We ran r2SCAN meta-GGA on In3NAsSb [P3m1] (at 1.5 GPa) and found that its atomic volume is 25 A^3/atom. When ordered Zr0.5Ti0.5O2 [I-4m2] (-1% equibiaxial strain in (001)) is calculated with PBEsol+D3(BJ)-ATM, the atomic volume is 13 A^3/atom. We ran DFT (PBE) on GaAl2BN4 [P3m1] and found that its atomic volume is 10 A^3/atom. In experiments on unstrained Ta2O5 (Pmmm), the volume is 12.73 Å³/atom (diffraction). We ran SevenNet-l3i5 (machine-learned potential) on Ta2O5 [Pmm2] (-1.6% equibiaxial strain in (001)) and found that its atomic volume is 13 A^3/atom. We ran r2SCAN meta-GGA on NbP [F-43m] and found that its atomic volume is 22 A^3/atom. We ran PET-MAD-S 1.6 (machine-learned potential) on Ta4VCN4 [Cm] (under uniaxial strain of +3% in the [001] direction) and found that its atomic volume is 11 A^3/atom. When LiAlSn2O6 [R3] (+1.2% equibiaxial strain in (0001)) is calculated with DFT (PBEsol), the atomic volume is 11 A^3/atom. When CuPt-ordered InGaP2 [R3m] (-3.6% biaxial strain in the (10-10) plane) is calculated with DFT (PBE), the atomic volume is 23 A^3/atom. We ran PET-OMat-S (machine-learned potential) on Cr2AlB2 MAB phase (+0.5% equibiaxial strain in (100)) and found that its atomic volume is 9 A^3/atom. When TaSTe [F-43m] is calculated with AM05, the atomic volume is 24 A^3/atom. When ordered InAs0.5P0.5 [P2_1/m] is calculated with PET-MAD-S 1.6 (machine-learned potential), the atomic volume is 27 A^3/atom. When SrCrNiO4 [Pmmn] is calculated with PBE+U, the atomic volume is 13 A^3/atom. When ordered Hg0.5Zn0.5Se [P3m1] (-0.8% equibiaxial strain in (10-10)) is calculated with TPSS, the atomic volume is 26 A^3/atom. When ordered Sc0.6In0.2Al0.2N [Imm2] (-1.5% equibiaxial strain in (001)) is calculated with PET-OMat-S (machine-learned potential), the atomic volume is 11 A^3/atom. When SnMgTe2 [P-6m2] (at 2 GPa) is calculated with DFT-LDA, the atomic volume is 35 A^3/atom. We ran SevenNet-0 (machine-learned potential) on Mg2Zn3O5 [Cm] (-1.5% biaxial strain in the (001) plane) and found that its atomic volume is 12 A^3/atom. We ran DFT (PBEsol) on CoAg [P-6m2] and found that its atomic volume is 14 A^3/atom. Experimentally, ScSe (Fm-3m) has a volume of 20.09 Å³/atom (diffraction). When ScSe [P6_3mc] is calculated with DFT-LDA, the atomic volume is 25 A^3/atom. Measurements on Ru2Si3 (Pbcn) find a volume of 13.45 Å³/atom (diffraction). We ran SevenNet-0+D3(BJ) (machine-learned potential) on orthorhombic Ru2Si3 and found that its atomic volume is 14 A^3/atom. When Zr3PtS8 [R-3m] (-2% equibiaxial strain in (11-20)) is calculated with PET-OMat-S (machine-learned potential), the atomic volume is 22 A^3/atom. When ordered Sc0.75In0.25N [C2/m] (C2/m configuration, 38% heteroatomic pairs) is calculated with PET-MAD-S 1.6 (machine-learned potential), the atomic volume is 12 A^3/atom. We ran DFT (PBEsol) on TaTiSi2 [Cmmm] and found that its atomic volume is 15 A^3/atom. When ZnC2Se2 [Pc] (at 4 GPa) is calculated with PET-MAD-S 1.6 (machine-learned potential), the atomic volume is 15 A^3/atom. When Pb2SiC [P-6m2] is calculated with rev-vdW-DF2, the atomic volume is 28 A^3/atom. When Ti3Ta2Nb2N7 [R3m] (at 3 GPa) is calculated with PET-OMAD-S (machine-learned potential), the atomic volume is 10 A^3/atom. Experimentally, unstrained Cs2TeCl6 (Fm-3m) has a volume of 31.69 Å³/atom (diffraction). When vacancy-ordered double perovskite Cs2TeCl6 (under uniaxial strain of -1% in the [110] direction) is calculated with DFT (PBEsol), the atomic volume is 31 A^3/atom. When GdNi6As4 [P-6m2] is calculated with PBE+U, the atomic volume is 14 A^3/atom. Experimentally, unstrained CrSb2 (Pnnm) has a volume of 22.59 Å³/atom (diffraction). When CrSb2 [Pnn2] (under uniaxial strain of -2.4% in the [010] direction) is calculated with CHGNet 0.3.0 (machine-learned potential), the atomic volume is 23 A^3/atom. We ran vdW-DF2 on ordered GaP0.6As0.4 [R3m] (-1.5% equibiaxial strain in (0001)) and found that its atomic volume is 23 A^3/atom. We ran DFT (PBEsol) on Ti3NiSi4 [Pm] (-1% equibiaxial strain in (001)) and found that its atomic volume is 14 A^3/atom. When Ta2NbCo9 [P-3m1] (-1% biaxial strain in the (10-10) plane) is calculated with PET-MAD-S 1.6 (machine-learned potential), the atomic volume is 12 A^3/atom. We ran PET-OMAD-S+D3(BJ) (machine-learned potential) on SnPtS4 [P-3m1] (remark: doubtful: it relaxed to a cell whose proportions differ from the given one's by over 8%) and found that its atomic volume is 18 A^3/atom.